ordered PtS₀.₇₅Se₀.₇₅Te₀.₅ (space group Pm), uniaxial strain ∥ [100]: +4.5% / LDA / DOS near E_F (about ±0.4 eV) 0.265 states/eV per atom
Ni₃CoSi₈ (space group Cmmm), uniaxial strain ∥ [001]: +2% / GGA-PBE / DOS near E_F (about ±0.4 eV) 0.219 states/eV per atom / E_strain 2.769 meV per atom / uniaxial stress (tension positive) 3.509 GPa
spinel Cr₂CuSe₄ / LDA / DOS near E_F (about ±0.4 eV) 0.378 states/eV per atom / spin polarization near E_F 63.21 % / largest local magnetic moment (spin contribution) 2.482 μ_B [experimental value: ordered moment 2.64 μB (for Cr, by polarised neutron diffraction, on a single crystal)]
ordered Hf₀.₅Zr₁.₅Au₃In₃ (space group I4̄2m) / GGA-PBE / DOS near E_F (about ±0.4 eV) 0.648 states/eV per atom
Pt₃Ti₂Zr₂Si₅ (space group C2), fixed Zr₂Ti₂Ge₃Si₅ cell / GGA-PBE / DOS near E_F (about ±0.4 eV) 0.677 states/eV per atom
Pd₂CoMn (space group Pmmm) / LDA / DOS near E_F (about ±0.4 eV) 1.129 states/eV per atom / largest local magnetic moment (spin contribution) 3.281 μ_B
Al₆NiCu₂Ru₃ (space group Cmmm), uniaxial strain ∥ [010]: -1.2% / r²SCAN / DOS near E_F (about ±0.4 eV) 0.269 states/eV per atom / E_strain 1.798 meV per atom / uniaxial stress (tension positive) -3.644 GPa
NbSi5C6 (space group P3m1), -0.8% biaxial strain in the (0001) plane / GFN1-xTB (tight binding) / DOS near E_F (about ±0.4 eV) 0.297 states/eV per atom / E_strain 1.981 meV per atom / average in-plane stress (tensile positive) -3.501 GPa
Be2NiInAl2 (space group Pm), at 12 GPa / GGA-PBE / DOS near E_F (about ±0.4 eV) 0.322 states/eV per atom
Ga2NAs (space group Cm), -1% biaxial strain in the (001) plane / GGA-PBEsol / DOS near E_F (about ±0.4 eV) 0.095 states/eV per atom / E_strain 1.796 meV per atom / average in-plane stress (tensile positive) -1.727 GPa
CrTiNbN3 (space group P-3m1), P-3m1 order with 0% unlike pairs / GGA-PBE / DOS near E_F (about ±0.4 eV) 0.424 states/eV per atom / spin polarization near E_F -1.42 % / largest local magnetic moment (spin contribution) 2.546 μ_B
Pt₃Fe (space group P4/mmm) / GGA-PBEsol / DOS near E_F (about ±0.4 eV) 0.935 states/eV per atom / largest local magnetic moment (spin contribution) 3.190 μ_B [experimental value: Pt3Fe (phase not stated): ordered moment 3.3 μB (for Fe)]
BaCuF4 (space group Cmc21) / GGA-PBE / DOS near E_F (about ±0.4 eV) 0.336 states/eV per atom
TaPBr (space group P3̄m1) / PBE+D3(BJ) / DOS near E_F (about ±0.4 eV) 0.432 states/eV per atom
Ga₅BN₃P₃ (space group Cm) / r2SCAN+SOC / DOS near E_F (about ±0.4 eV) 0.030 states/eV per atom
B₄N₃Sb (space group Amm2) / LDA+SOC / DOS near E_F (about ±0.4 eV) 0.115 states/eV per atom
Ge₃HfNb₂O₉ (space group P4mm) / rVV10 / DOS near E_F (about ±0.4 eV) 0.244 states/eV per atom
IrRu₃O₈ (space group Cmmm), (010)-plane biaxial strain: -1% / GGA-PBEsol / DOS near E_F (about ±0.4 eV) 0.551 states/eV per atom
ordered Hf₀.₃₇₅Ti₀.₆₂₅Si (space group Pmm2), under an applied pressure of 5 GPa / LDA / DOS near E_F (about ±0.4 eV) 0.521 states/eV per atom
Al₂Ta₃Ti₃C₄ (space group P3̄m1) / LDA / DOS near E_F (about ±0.4 eV) 0.316 states/eV per atom
ordered WGe₀.₅Si₁.₅ (space group C2/m), uniaxial strain ∥ [100]: +1.5% / GGA-PBE / DOS near E_F (about ±0.4 eV) 0.170 states/eV per atom
TiNbAlC (space group P-3m1) / optB88-vdW / DOS near E_F (about ±0.4 eV) 0.359 states/eV per atom
ZrTiV2O8 (space group C222), -0.5% uniaxial strain along [100] / GGA-PBEsol / DOS near E_F (about ±0.4 eV) 0.425 states/eV per atom / spin polarization near E_F 88.70 % / largest local magnetic moment (spin contribution) 0.950 μ_B / E_strain 0.165 meV per atom / uniaxial stress (tension positive) -0.786 GPa
HfTeSe (space group P-3m1) / GGA-PBE / DOS near E_F (about ±0.4 eV) 0.233 states/eV per atom